According to HSE, Al$_{2}$Bi$_{3}$In [P3m1, trigonal] has a calculated band-gap energy of 0.00 eV. At the PBE0@PBE level, a two-dimensional (2D) nanosheet of MoSe$_{2}$ (+2% biaxial strain in its plane) shows a CBM depth below vacuum of 3.30 eV. At the r²SCAN level, ClV [Fm-3m, cubic] (remark: not the ground state; doubtful) shows an elastic stiffness c11 of 47.61 GPa. According to r²SCAN, Ge$_{2}$N$_{4}$Si [Pm, monoclinic] (+3.6% shear strain between [001] and [010]) (remark: doubtful) has a directionally averaged hole effective mass (harmonic mean) of 6.475 m0. According to GGA-PBEsol, WZ InP has an atomic volume of 25.7 Å^3/atom. In the lab, InP (F-43m) shows a volume of 25.03 Å³/atom (diffraction). According to rSCAN, sillimanite (Al2SiO5) [Pnma] has a directionally averaged hole effective mass (harmonic mean) of 2.507 m0. At the GGA-PBE level, Al5GaP6 [P31m] (-0.8% biaxial strain in the (0001) plane) shows a calculated band-gap energy of 1.68 eV. At the GGA-PBEsol level, ordered Cd$_{0.5}$Zn$_{0.5}$O [P3m1, trigonal] (-0.75% biaxial strain in the (0001) plane) shows an a-axis lattice constant of 3.357 angstrom, a cell length c of 17.02 angstrom, a theoretical density of 6.293 g/cc, a mean NN distance of 2.030 angstrom, a minimum first-shell distance around Zn of 1.936 angstrom and a longest Zn–neighbour distance in the first coordination sphere of 2.026 angstrom. According to PET-OMat-S (machine-learned potential), AgCd$_{2}$Sr [P4/mmm, tetragonal] has a lowest zone-centre optic mode frequency (negative when imaginary) of 64.49 1/cm. According to PBE+D3(BJ), ordered WSe$_{0.25}$S$_{1.75}$ [Cm, monoclinic] has a directionally averaged hole effective mass (harmonic mean) of 0.664 m0. According to GGA-PBEsol, ordered Cd$_{0.5}$Mg$_{0.5}$Pt$_{2}$ [P-6, hexagonal] has a theoretical density of 16.23 g/cc, a mean NN distance of 2.785 angstrom, an a-axis lattice constant of 4.854 angstrom, a cell length c of 4.598 angstrom and a mean Cd-site bond distance (CN = 12) of 2.812 angstrom. According to BLYP, Ba$_{2}$O$_{6}$PbSn [P4/mmm, tetragonal] (at 8 GPa) has an atomic volume of 15.6 Å^3/atom. At the revPBE level, B2 PtZr shows an atomic volume of 19.0 Å^3/atom. In the lab, PtZr (Pm-3m) shows a volume of 18.13 Å³/atom (diffraction). According to r²SCAN, HfN$_{3}$Nb$_{2}$ [P2/m, monoclinic] has an a-axis lattice constant of 5.482 angstrom, a length of lattice vector b of 3.138 angstrom, a cell length c of 7.677 angstrom, a theoretical density of 10.22 g/cc, a mean NN distance of 2.199 angstrom and an angle between the a and c axes of the conventional cell of 90.12 degrees. According to GW (G0W0@PBE), perovskite KO$_{3}$Ta (-4.5% uniaxial strain along [111]) has a calculated minimum direct band gap of 3.768 eV. Measurements on unstrained KO3Ta (Pm-3m) find a smallest direct gap of 4.35 eV (single crystal, spectroscopic ellipsometry). According to GGA-PBE, Au$_{4}$BiPb [F-43m, cubic] (-1.6% biaxial strain in the (001) plane) has a theoretical density of 15.02 g/cc, a mean NN distance of 2.991 angstrom, a minimum first-shell distance around Au of 2.823 angstrom, a longest Au–neighbour distance in the first coordination sphere of 2.888 angstrom and a lattice strain perpendicular to the (001) planes of 2.676 %. According to PET-OMat-S (machine-learned potential), C$_{2}$HfO$_{8}$Sn [I-4m2, tetragonal] (at 1.5 GPa) has an atomic volume of 9.5 Å^3/atom. According to GGA-PBEsol, CaO$_{6}$Ru$_{2}$Sr [Amm2, orthorhombic] (-3% uniaxial strain along [010]) has an a-axis lattice constant of 7.336 angstrom, a length of lattice vector b of 3.085 angstrom, a cell length c of 9.929 angstrom, a theoretical density of 6.293 g/cc, a mean NN distance of 2.061 angstrom and a minimum first-shell distance around O of 1.939 angstrom. At the DFT-LDA level, monoclinic O$_{6}$Sr$_{2}$WZn (+1% biaxial strain in the (001) plane) shows an energy relative to the unstrained structure of 1.445 meV per atom and a mean in-plane stress σ$_{∥}$ (positive = tensile) of 2.088 GPa. At the GGA-PBEsol level, a sheet of HfZrSe6 (+2% biaxial strain in its plane) (remark: doubtful) shows a CBM depth below vacuum of 4.90 eV. At the GGA-PBEsol level, Li2GeMoO6 [R-3] (remark: without LO-TO splitting) shows a highest optical phonon frequency at Γ of 858 1/cm. At the GGA-PBE level, wurtzite CdSe [P63mc] (-2.4% biaxial strain in the (0001) plane) shows an a-axis lattice constant of 4.282 angstrom, a cell length c of 7.307 angstrom, a theoretical density of 5.478 g/cc, a mean NN distance of 2.658 angstrom, a minimum first-shell distance around Cd of 2.658 angstrom and a longest Cd–neighbour distance in the first coordination sphere of 2.678 angstrom. Experimentally, unstrained CdSe (P63mc) has a density of 5.653 g/cm³. Experimentally, unstrained CdSe (wurtzite, P63mc) has a = 4.299, c = 7.011 Å. At the GGA-PBEsol level, a sheet of Hf2TiSnS8 shows an a-axis lattice constant of 3.552 angstrom, a length of lattice vector b of 12.34 angstrom, a mean NN distance of 2.472 angstrom, a distance between the outermost atomic planes of 3.268 angstrom, a minimum first-shell distance around Ti of 2.405 angstrom and a longest Ti–neighbour distance in the first coordination sphere of 2.447 angstrom. According to vdW-DF-cx, Ba2TiTaO6 [P4/mmm] (-2.25% biaxial strain in the (001) plane, other dimensions held) has an electronic density of states near the Fermi level (within about 0.2 eV) of 0.195 states/eV per atom, an energy relative to the unstrained structure of 20.60 meV per atom and a mean in-plane stress σ$_{∥}$ (positive = tensile) of -11.83 GPa. At the GW (G0W0@PBE) level, RuSe2 [Pnnm] (-2.4% uniaxial strain along [010], other dimensions held) shows a calculated minimum direct band gap of 1.232 eV. According to PBE+D3(BJ), Se$_{2}$Te$_{2}$VW [P3m1, trigonal] has a theoretical density of 8.255 g/cc, a mean NN distance of 2.590 angstrom, an a-axis lattice constant of 3.388 angstrom, a cell length c of 26.22 angstrom and a mean V-site bond distance (CN = 6) of 2.619 angstrom. According to GGA-PBE, Ba$_{2}$NbO$_{6}$Ti [P4/mmm, tetragonal] has a formation enthalpy of -2.99 eV atom⁻¹. At the rev-vdW-DF2 level, C$_{3}$Ge$_{3}$Sn$_{2}$V$_{4}$ [P3m1, trigonal] shows a formation enthalpy of 0.54 eV atom⁻¹. According to PBE+U, CuMnO$_{4}$V [Cmcm, orthorhombic] has an a-axis lattice constant of 5.931 angstrom, a length of lattice vector b of 8.883 angstrom and a cell length c of 6.441 angstrom. In experiments on CuMnO4V (Cmcm), a = 5.787, b = 8.807, c = 6.41 Å (293 K, diffraction, on the paper's own axes). At the rSCAN level, CoPSbTi [P3m1, trigonal] (at 2 GPa) shows an electronic density of states near the Fermi level (within about 0.2 eV) of 0.773 states/eV per atom and a mean magnitude of the group velocity on the Fermi surface of 2.756 10⁵ m/s. At the GGA-PBE level, Mg$_{3}$PbSe$_{2}$Te$_{2}$ [Pm, monoclinic] shows a theoretical density of 4.343 g/cc, a mean NN distance of 2.705 angstrom, an a-axis lattice constant of 7.640 angstrom, a length of lattice vector b of 4.503 angstrom, a cell length c of 15.50 angstrom and an angle between the a and c axes of the conventional cell of 96.24 degrees. According to WC, Co$_{3}$Fe$_{4}$Ni [Cmmm, orthorhombic] has a magnetic moment per atom of 2.12 μB/atom.